Mg4S2SeTe (P3m1)
functional: DFT-PBE
lowest optical phonon frequency at Γ (imaginary shown as negative): 37.69 1/cm
one-third of the trace of the high-frequency dielectric tensor: 4.663
zero-frequency electronic refractive index (directional average): 2.159

Sr2Mn2SiGe (Pmm2)
functional: DFT-PBEsol
ρ: 4.464 g cm⁻³
average nearest-neighbor distance: 2.742 angstrom
a: 4.258 angstrom
b-axis length: 4.580 angstrom
c-axis length: 7.359 angstrom
mean distance between the manganese site and the 3 closest atoms: 2.456 angstrom

layered perovskite Sr2MoO4 (I4/mmm)
functional: revPBE
DOS within ~0.2 eV of EF: 0.364 states/eV per atom

alpha-GaAsO4, +2% biaxial strain in the (0001) plane, other dimensions held
functional: DFT-PBE
average nearest-neighbor distance: 1.742 angstrom
smallest first-neighbour distance of oxygen: 1.717 angstrom
d_max from O to its first coordination shell: 1.863 angstrom

NbSi3CGe3 (R3m)
functional: GFN1-xTB (tight binding)
bulk elastic modulus: 44 GPa

zinc-blende SiGe (F-43m)
functional: DFT-r2SCAN
bulk elastic modulus: 86 GPa

Pt3PdSi4 (Pm), +3.6% biaxial strain in the (100) plane
functional: DFT (LDA)
DOS within ~0.2 eV of EF: 0.291 states/eV per atom

SnSi7 (P-4m2), on the lattice of GeSi7
functional: DFT-PBE
bulk elastic modulus: 102 GPa

CdHgPCl (Pmm2), +1.2% biaxial strain in the (010) plane
functional: MACE-MPA-0 (machine-learned potential)
remark: without LO-TO splitting
maximum zone-center phonon frequency (no LO-TO splitting): 367 1/cm

Hf3ZrN4 (C2/m), -3% uniaxial strain along [010]
functional: DFT-PBEsol
average volume per atom: 11.3 Å3/atom

Ti3Nb3Al2C4 (P-3m1), +3% biaxial strain in the (0001) plane
functional: DFT-PBE
DOS within ~0.4 eV of EF: 0.321 states/eV per atom

VNbSe4 (Cmmm), -2% biaxial strain in the (001) plane
functional: DFT-PBE
net magnetic moment μ: 0.13 Bohr magnetons per atom

LaYRh6Sn4 (P6/mmm)
functional: DFT-PBE
remark: doubtful
DOS within ~0.4 eV of EF: 0.382 states/eV per atom

Fe (I4/mmm)
functional: DFT-PBEsol
DOS within ~0.4 eV of EF: 1.321 states/eV per atom
maximum atom-resolved spin moment: 1.262 μ_B
experimental value: Fe (γ (fcc), Fm-3m): ordered moment 0.7 μB (for Fe, approximate, metastable γ-Fe at low temperature)

NaLaHf2O6 (P4/mmm), on the lattice of NaLaTi2O6
functional: PBEsol+U
calculated band gap: 3.64 eV

FeSi (P63/mmc), started as NiAs type
functional: DFT-PBEsol
formation enthalpy: -0.46 eV atom⁻¹
experimental value: FeSi (P213): formation enthalpy -80.3 kJ/mol (298 K)

Al2PAs (P3m1), -3% uniaxial strain along [0001], other dimensions held
functional: GFN1-xTB (tight binding)
strain energy per atom: 8.664 meV atom⁻¹
tension-positive uniaxial stress: -4.401 GPa

Sc2Sb2SeTe5 (Cm)
functional: DFT (LDA)
average volume per atom: 26.8 Å3/atom

Hf2ZrTiN4 (Cm)
functional: DFT-PBEsol
DOS within ~0.2 eV of EF: 0.363 states/eV per atom

GaAl3P2As2 (Pm)
functional: PET-OMat-S (machine-learned potential)
average volume per atom: 22.2 Å3/atom

TaMoTe4, isolated sheet, +3% biaxial strain in its plane
functional: DFT-PBE
calculated band gap: 0.00 eV

MnB2 (P6/mmm), at 20 GPa
functional: DFT-r2SCAN
DOS within ~0.4 eV of EF: 0.107 states/eV per atom
maximum atom-resolved spin moment: 2.713 μ_B
experimental value: MnB2 (P6/mmm) at ambient pressure: ordered moment 2.6 μB (powder, for Mn, neutron diffraction)

InGaAl2S6 (Cm)
functional: DFT (LDA)
ρ: 3.118 g cm⁻³
average nearest-neighbor distance: 2.278 angstrom
a: 15.56 angstrom
b-axis length: 3.585 angstrom
c-axis length: 9.848 angstrom
∠(a, c) of the conventional cell: 123.3 °

Li2BiAsSnS6 (P3)
functional: DFT (LDA)
calculated minimum vertical band gap: 1.283 eV

Mo4S3Te5 (Pm)
functional: PET-OMAD-S+D3(BJ) (machine-learned potential)
lowest optical phonon frequency at Γ (imaginary shown as negative): 29.98 1/cm

InGa2Bi3 (I-4m2), +3% biaxial strain in the (001) plane
functional: DFT-PBE
average volume per atom: 36.6 Å3/atom

GeSi7C8 (P3m1)
functional: DFT-PBEsol
mh* (harmonic average over directions): 0.628 m0

TiWO5 (Amm2)
functional: LAK
DOS within ~0.2 eV of EF: 0.057 states/eV per atom

InGa4PAs4 (Cm)
functional: SevenNet-l3i5+D3(BJ) (machine-learned potential)
average volume per atom: 23.3 Å3/atom

PbSe, sheet, +0.5% uniaxial strain in its plane, at right angles to a shortest lattice vector
functional: revPBE
remark: doubtful
mh* (harmonic average over directions): 0.124 m0

AlTaSe4 (P-6m2)
functional: DFT-PBE
remark: doubtful
DOS within ~0.4 eV of EF: 0.685 states/eV per atom

Ga3PAsSb (Imm2)
functional: PET-MAD-S 1.6+D3(BJ) (machine-learned potential)
elastic-constant Debye temperature TD: 322.4 K